Calculated properties

EV93 predicts that triclinic W₄Al₃InO₁₆ [P1̄] has a calculated band gap of 0.00 eV.
HSE predicts that a (001)-oriented surface of monoclinic MgSnSi₂O₆ [C2/c] (5.1 Å thick film) has a calculated band gap of 5.48 eV.
When CdS (P63mc) is measured, the band gap is 2.5 eV. HSEsol+SOC predicts that orthorhombic CdS [Pmmn] has a calculated band gap of 2.04 eV.
HISS gives a (110)-oriented surface of tetragonal NaCuC₂ [P4/mmm] (7.9 Å thick film) a calculated band gap of 2.94 eV.
GGA-PBEsol gives a (100)-oriented surface of tetragonal YTiGe [I4/mmm] (8.0 Å thick film) a calculated band gap of 0.00 eV.
GGA-PBEsol gives rhombohedral PdAl₄Si [R3̄m] a calculated band gap of 0.00 eV.
HSE gives a (100)-oriented surface of tetragonal MnPd₂Ga [I4/mmm] (5.9 Å thick film) a calculated band gap of 0.00 eV.
r²SCAN predicts that a (112̄0)-oriented surface of rhombohedral NiCuAl₂ [R3m] (8.2 Å thick film) has a calculated band gap of 0.00 eV.
HSE predicts that a (010)-oriented surface of monoclinic La₄N₂O₃ [C2/m] (5.5 Å thick film) has a calculated band gap of 1.71 eV.
HISS gives tetragonal Hf₅Mn₄Ga [P4/mmm] a calculated band gap of 0.00 eV.
r²SCAN gives 4Hb-TaS₂ a calculated band gap of 0.00 eV.
HISS predicts that the (100) surface of Hf2Mo3Si4 [P21/c] (12.5 Å film) has a calculated band gap of 0.00 eV.
HSE predicts that a (101̄0)-oriented surface of hexagonal ScAgGa [P6̄2m] (19.2 Å thick film) has a calculated band gap of 0.00 eV.
Experimentally, Cu2CdGeS4 (orthorhombic wurtzite-like, Pmn21) has a band gap of 2.05 eV (quoted from earlier experiment). HSE predicts that stannite Cu₂CdGeS₄ has a calculated band gap of 1.64 eV.
HSE gives a (100)-oriented surface of monoclinic SnTe₅ [P2/m] (11.0 Å thick film) a calculated band gap of 0.00 eV.
HSE predicts that a (100)-oriented surface of orthorhombic AuSnSb₂ [Cmmm] (8.8 Å thick film) has a calculated band gap of 0.00 eV.
HSE gives the (100) surface of CoPt2Ni [I4/mmm] (7.5 Å film) a calculated band gap of 0.00 eV.
HSE predicts that monoclinic Pt₂Sn₂MoWS₁₂ [C2] has a calculated band gap of 0.44 eV.
GGA-PBEsol gives monoclinic AgSn₂Bi [P2₁/m] a calculated band gap of 0.00 eV.
HSE gives a (001)-oriented surface of tetragonal Cu₄ZrS₄ [I4̄2m] (5.3 Å thick film) a calculated band gap of 2.41 eV.
HISS+SOC gives orthorhombic ordered Sn₀.₂₅Si₀.₇₅ [Pmmn] a calculated band gap of 1.02 eV.
GGA-PBEsol predicts that tetragonal ordered Li₂S₀.₅Se₀.₅ [P4/mmm] has a calculated band gap of 2.81 eV.
GGA-PBEsol gives a (010)-oriented surface of orthorhombic Pd₃Te₂ [Ibam] (5.5 Å thick film) a calculated band gap of 0.00 eV.
GGA-PBEsol gives a (100)-oriented surface of monoclinic ordered Cs₀.₆Rb₀.₄I [C2/m] (15.3 Å thick film) a calculated band gap of 2.92 eV.
r2SCAN+rVV10 gives an ultrathin sheet of monoclinic ordered ZrS₁.₅Se₀.₅ [C2/m] (1-layer) a calculated band gap of 1.23 eV.
DFT-LDA gives a (101̄0)-oriented surface of hexagonal FeAl₆Si₂ [P6̄2m] (17.3 Å thick film) a calculated band gap of 0.00 eV.
HSE predicts that a (100)-oriented surface of tetragonal ZrSnO₄ [I4̄m2] (5.9 Å thick film) has a calculated band gap of 4.13 eV.
GGA-PBEsol predicts that the (010) surface of Pd5Zn6 [C2/m] (12.8 Å film) has a calculated band gap of 0.00 eV.
rVV10 predicts that a sheet of GaSe2 [P-1] (1 layer) has a calculated band gap of 0.68 eV.
HISS predicts that a (110)-oriented surface of tetragonal Sc₃Se [I4̄] (7.8 Å thick film) has a calculated band gap of 0.00 eV.
HSE12 predicts that an ultrathin sheet of monoclinic Ti₂TeSe₆ [C2/m] (3 layers thick) has a calculated band gap of 0.80 eV.
HSE gives the (010) surface of Sr3NiAg [C2/m] (8.2 Å film) a calculated band gap of 0.00 eV.